According to HSE06, Sr2SbI (space group I41/amd) has a theoretical Eg of 1.50 eV.
At the DD-RSH-CAM with spin-orbit coupling level, Rb2SeCl6 (space group Fm-3m) shows a theoretical Eg of 4.20 eV.
At the HSE06 level, Cs2NiP2 (space group Cmcm) shows a theoretical Eg of 1.59 eV.
At the r²SCAN level, Y5Rh9Al2B2 (space group R-3m) shows a theoretical Eg of 0.00 eV.
At the HSE06 level, Lu3Au3Sb4 (space group I-43d) shows a theoretical Eg of 0.97 eV.
According to HSEsol, indium oxychloride (space group Pmmn) has a theoretical Eg of 4.14 eV.
According to HSE06, LiNbO3-type FeInO3 (space group R3c) has a theoretical Eg of 3.68 eV.
At the HSE06 level, Zn2NBr (space group I-42d) shows a theoretical Eg of 2.99 eV. Experiment gives Zn2NBr (Pna21) a band gap of 3.28 eV.
According to HSE06, LiScSiO4 (space group Pnma) has a theoretical Eg of 6.65 eV.
At the r2SCAN+rVV10 level, KLi2Bi (space group Fm-3m) shows a theoretical Eg of 1.31 eV.
At the r²SCAN level, Ag2HfCl4F2 (space group Fmmm) shows a theoretical Eg of 1.99 eV.
At the HSE06 level, Ag2BaO2 (space group I41/amd) shows a theoretical Eg of 3.09 eV.
At the DD-r2SCANH with spin-orbit coupling level, CsLiCd3O4 (space group Cm) shows a theoretical Eg of 2.44 eV.
According to DD-RSH-CAM with spin-orbit coupling, Na7Lu7Cd2O16 (space group P222) has a theoretical Eg of 5.79 eV.
According to r²SCAN, MgBe2Sb2 (space group P-3m1) has a theoretical Eg of 0.00 eV.
According to r2SCAN+rVV10, KHPO3F (space group P21) has a theoretical Eg of 6.18 eV.